ordered In0.5Sc0.5N (space group P4/mmm, #123) was studied in WC, where its E_f equals -0.90 eV/atom.

Within GFN1-xTB (tight binding), LiAg3Cl4 (space group P-43m) is found to have a ν_VRH of 0.435, a polycrystalline P-wave velocity of 3.340 km/s, an aggregate shear-wave velocity V_S of 1.134 km/s and a Debye temperature from elastic constants of 132.0 K.

ordered AlAs0.75Sb0.25 (space group R3m, #160) was studied in PET-OMAD-S+D3(BJ) (machine-learned potential), where its C44 equals 29.62 GPa, its ν_VRH equals 0.289, its empirically estimated Vickers hardness equals 4.911 GPa, its polycrystalline P-wave velocity equals 5.238 km/s, its aggregate shear-wave velocity V_S equals 2.854 km/s and its Debye temperature from elastic constants equals 330.3 K.

Within LDA, ordered Hf0.5Ti0.5O2 (space group P-4m2, #115) (at 6 GPa) is found to have a V/N of 9.7 A^3/atom.

Within revPBE+D3(BJ), Al2Ga3BN6 (space group Cm, #8) is found to have a calculated min. direct gap of 3.075 eV.

Within mBJ, Si2GeO6 (space group C222, #21) (-2% biaxial strain in the (010) plane) is found to have an electron band mass of 0.64 mₑ.

Experimentally, unstrained PbZrO3 (Pbam) has a volume of 14.27 Å³/atom (100 K, diffraction). PZO (space group P4mm, #99) (-0.75% biaxial strain in the (001) plane) was studied in PBEsol, where its V/N equals 14.3 A^3/atom.

NiAg2PtSi4 (space group Pm, #6) (on the lattice of PtPd2NiSi4) was studied in LDA, where its average DOS within approximately ±0.2 eV of the Fermi level equals 0.376 states/eV per atom.